rev-vdW-DF2 gives CdClI (C2/m, No. 12) a calculated minimum direct band gap of 2.465 eV.
HSE06 predicts that In2Al2SbAs3 (P3m1, No. 156) has a calculated minimum direct band gap of 0.806 eV.
DD-RSH-CAM predicts that BaSiTe3 (C2/m, No. 12) has a calculated minimum direct band gap of 1.882 eV.
mBJ predicts that Cu2TiSe2Te (Imm2, No. 44) ((001) in-plane biaxial strain of +3%, no out-of-plane cell relaxation) has a calculated minimum direct band gap of 0.884 eV.
DD-r²SCANH gives C6H6BIO2 (P-1, No. 2) (at 0.5 gigapascals) a calculated minimum direct band gap of 5.770 eV.
evGW0@r²SCAN predicts that SrCa2Al4O9 (R32) has a calculated minimum direct band gap of 5.390 eV.
TASK gives Ba3SrGe2O8 (Amm2) a calculated minimum direct band gap of 4.222 eV.
In the lab, unstrained CuAlTe2 (I-42d) shows a band gap of 2.06 eV (approximate). HSE12s predicts that CuAlTe2 (I-42d) (-1.6% uniaxial strain along [100]) has a calculated minimum direct band gap of 2.365 eV.
Experiment gives unstrained Cu2GeS3 (Cc) a band gap of 1.65 eV (powder, 295 K, quantum-efficiency edge). r²SCAN predicts that monoclinic copper germanium sulphide (+3.38% shear deformation between [001] and [010]) has a calculated minimum direct band gap of 0.439 eV.
QSGW gives Al5As4Sb (I-4) a calculated minimum direct band gap of 2.612 eV.
optPBE-vdW gives Li2MoS4 (I-42m, No. 121) a calculated minimum direct band gap of 1.750 eV.
PBEsol gives cobalt phosphoselenide (P21/c, No. 14) (remark: doubtful: the gap is so narrow that the bands may be crossed or inverted) a calculated minimum direct band gap of 0.618 eV.
PBEsol gives Cs4K2SbP (P-6m2) a calculated minimum direct band gap of 0.400 eV.
r²SCAN gives ScY2Ga2N5 (Imm2) a calculated minimum direct band gap of 1.817 eV.
LDA gives zinc metagermanate (R32, No. 155) (at the lattice parameters of NiGeO3) a calculated minimum direct band gap of 2.060 eV.
SCAN0 gives In2Al4P3Sb3 (P3m1) (-3% biaxial strain in the (0001) plane, other dimensions held) a calculated minimum direct band gap of 1.105 eV.
DD-r²SCANH predicts that xenon(IV) fluoride (I4/m, No. 87) (at 2 gigapascals) has a calculated minimum direct band gap of 7.431 eV.
B3LYP predicts that Sr3Pb3N2Bi2 (P-3m1, No. 164) (at 1 gigapascals) (remark: doubtful) has a calculated minimum direct band gap of 0.600 eV.
r²SCAN gives Ba3SiS (Imma, No. 74) a calculated minimum direct band gap of 0.661 eV.
r²SCAN+D3(BJ) gives In2Al2Se3Te (Pm, No. 6) a calculated minimum direct band gap of 1.265 eV.
LDA gives PbGe2Se2Te (P3m1, No. 156) a calculated minimum direct band gap of 0.208 eV.
LC-ωPBE gives CsTaAs2O8 (C2/m, No. 12) ((010) in-plane biaxial strain of +1%, no out-of-plane cell relaxation) a calculated minimum direct band gap of 10.86 eV.
HSE06+D3 gives Zr2TiSn2Se10 (P3m1, No. 156) (uniaxial [1-100] strain of -0.8%) a calculated minimum direct band gap of 0.982 eV, an energy relative to the unstrained structure of 0.213 meV/atom and a uniaxial normal stress (compression negative) of -0.899 GPa.
HSE06+D3 predicts that C4S6 (P21/c, No. 14) (-2% (010) biaxial strain) has a calculated minimum direct band gap of 2.542 eV, an energy relative to the unstrained structure of 0.478 meV/atom and a mean in-plane normal stress in the tension-positive convention of -0.132 GPa.